1. CsI2Br [Pnma], (001) surface, 14.5 Å film: HISS+SOC VBM depth below vacuum 6.80 eV
2. Mo₃VS₃Se₅ [P3m1], Te_Se (site 4 of 5), 1 in 15: r2SCAN meta-GGA (remark: doubtful: it includes the strain energy of another functional's geometry) ΔE_sub 0.84 eV
3. KIBr₆ [C2/m], Ba_K, 1 in 4: MS-PBEl (remark: doubtful: it includes the strain energy of another functional's geometry) ΔE_sub -1.92 eV
4. Ba₂ScSbO₆ [Fm-3m], Bi_Sb, 1 in 4: WC theoretical width of the largest electronic gap close to E_F 1.706 eV, theoretical HOMO-LUMO energy gap ΔE_HL 1.706 eV; vs expt.: undoped Ba2ScSbO6 (Fm-3m): band gap = 4.2 eV (powder, diffuse reflectance)
5. Hf₃AlP [Cmcm]: HSE06 hybrid DFT density of states within about 0.4 eV of the Fermi energy 0.488 states/eV per atom
6. MgPbF6 [R-3]: HSE06 hybrid DFT volume 15.0 Å^3/atom; vs expt.: volume = 13.88 Å³/atom (diffraction)
7. SrLaVO₄ [Cmcm]: r2SCAN meta-GGA magnetization M 0.29 μB per atom
8. SnSi2Ge3 [C2/m], (100) surface, 17.2 Å film, hydrogen-capped: LAK VBM depth below vacuum 4.62 eV
9. ordered Cs₁.₅Li₁.₅As [R-3m], S_As, 1 in 8: DFT (PBEsol) theoretical width of the largest electronic gap close to E_F 0.987 eV, theoretical HOMO-LUMO energy gap ΔE_HL 0.000 eV
10. calcium orthostannate (Ca₂SnO₄) [Pbam], Mo_Ca, 1 in 8: r2SCAN meta-GGA (remark: doubtful: the moment doesn't fit the electron count, so bands are partly filled on this k-mesh) net μ_spin per cell 2.768 μ_B, largest local spin magnetic moment μ_spin 1.849 μ_B
11. V4AuC2S [P-6m2]: r2SCAN meta-GGA density of states within about 0.4 eV of the Fermi energy 0.633 states/eV per atom
12. PdAg₃ [Pmmn], neutral V_Ag (site 1 of 2), 32-atom cell: HISS density of states within about 0.4 eV of the Fermi energy 0.193 states/eV per atom
13. Fr₂AgF₆ [Fm-3m], neutral V_Ag, 36-atom cell: HSE06 hybrid DFT (remark: doubtful: the average over energy may be far from the value at the Fermi level itself, and can even change the other way) density of states within about 0.4 eV of the Fermi energy 1.196 states/eV per atom
14. AgBiSTe [P4/nmm], Ti_Bi, 1 in 8: HSE06 hybrid DFT net μ_spin per cell 0.947 μ_B, largest local spin magnetic moment μ_spin 0.889 μ_B
15. IrPt₈(001) [I4/mmm], 7.8 Å film: HSE06 hybrid DFT theoretical energy gap 0.00 eV
16. 211 MAX phase Ta₂AlC, neutral V_Al, 32-atom cell, from the pure elements: MACE-MPA-0 (machine-learned potential) formation energy E_f 2.68 eV
17. Zn₂Y₃InGe₂N₈ [C2]: r2SCAN meta-GGA optical transition energy (median) 6.088 eV, mixing enthalpy with respect to I-42m ZnY₂GeN₄ and I-42m ZnIn₂GeN₄ -3.23 meV per atom
18. Sc₂Cu₂Hf₂AsS₇ [P1], close pair: r2SCAN meta-GGA shortest As–As distance 2.563 Å
19. As₂SSe₂ [C2/m], I_Se (3-fold site), 1 in 12: DFT-LDA (remark: doubtful: it includes the strain energy of another functional's geometry) ΔE_sub 0.38 eV
20. TiTaO₄, film, in (010) orientation,, about 11 Å thick (on the ordered crystal's own axes), with S for the outermost O: HSE06 hybrid DFT (remark: doubtful) electron affinity 4.82 eV
21. Nb6RhAu [Pm-3], Cd substituting for Au, 1 in 4: r2SCAN meta-GGA density of states within about 0.4 eV of the Fermi energy 0.935 states/eV per atom
22. γ-yttrium pyrosilicate, Ge_Si, 1 in 8: PET-OMat-S (machine-learned potential) ΔE_sub 3.59 eV
23. face-centered cubic rhodium metal, Zr_Rh, 1 in 27: PET-MAD-S 1.6 (machine-learned potential) ΔE_sub -2.50 eV
24. YScCu₂Ga₂ [P-3m1], Ti_Sc, 1 in 6: PET-OMat-S (machine-learned potential) ΔE_sub 0.52 eV
25. NaSnF2Br [P21/m]: DFT (PBEsol) min. internuclear distance 2.116 Å
26. ordered W₀.₇₅Mo₀.₂₅Mn₂ [P3m1], neutral W_Mn (site 4 of 4), 36-atom cell: r2SCAN+rVV10 density of states within about 0.4 eV of the Fermi energy 1.167 states/eV per atom
27. chromium metal (Cr) [Pm-3n], (001) face, 10.7 Å film: DFT-LDA (remark: doubtful: it includes the strain energy of another functional's geometry) surface energy 3.92 J/m²; vs expt.: Cr (bcc, Im-3m): mean surface energy = 2.2 J/m²
28. ordered Hf₀.₆Zr₀.₂Ti₀.₂Se₂, Sb_Se (site 2 of 10) in a sheet, 1 in 20: PET-OMAD-S (machine-learned potential) ΔE_sub 2.24 eV
29. CsAsF4 [C2]: r2SCAN meta-GGA optical absorption threshold at 10 per micron 5.564 eV, reflectivity R(λ = 589 nm) 4.490 %, index of refraction at 589 nm 1.538, extinction coefficient at 589 nm 0.000, index of refraction at 193 nm 1.638, extinction coefficient at 193 nm 0.077
30. SrCaAu₃Ag [C2]: DFT (PBEsol) theoretical energy gap 0.00 eV
31. Co3Pd2 [P-6m2]: DFT-LDA (remark: doubtful: it includes the strain energy of another functional's geometry) formation enthalpy 0.11 eV atom⁻¹
32. ordered Sc₀.₂₅In₀.₅Al₀.₂₅N(100) [I-4], 9.6 Å film: HSE06 hybrid DFT theoretical minimum direct energy gap 0.822 eV